Calculated properties

According to PBEsol, Hf2GaSi2 (Immm) has an atomic volume of 16.5 A^3/atom.

As measured, unstrained Sr3Ru2O7 (I4/mmm) has a volume of 12.96 Å³/atom (diffraction). At the MACE-MPA-0 (machine-learned potential) level, Sr3Ru2O7 (I4/mmm) (-2.4% biaxial strain in the (001) plane) shows an atomic volume of 13.2 A^3/atom.